First-principles data

Within vdW-DF-cx, EuCd$_{2}$P$_{2}$ (P-3m1) is found to have an E$_{f}$ of -0.65 eV/atom.

gallium bromide (P2$_{1}$/c) was studied in MACE-MPA-0 (a learned potential that was trained on PBE), at its own relaxed structure and not DFT's, where its E$_{f}$ equals -0.84 eV/atom. In experiments on GaBr3 (phase not stated), the formation enthalpy is -92.4 kcal/mol (298 K).

Li$_{2}$SO$_{4}$·H$_{2}$O (P2$_{1}$) was studied in HSE06+D3, where its volume equals 9.9 Å³ per atom. In experiments on Li2SO4·H2O (P21), the volume is 10.33 Å³/atom (diffraction).

1T-titanium disulphide was studied in PBE0, where its computed energy gap equals 1.38 eV. Experiment gives TiS2 (P-3m1) a band gap of 0.3 eV (give or take 0.1, an indirect gap, at an unstated temperature, by angle-resolved photoemission, on a nearly stoichiometric sample).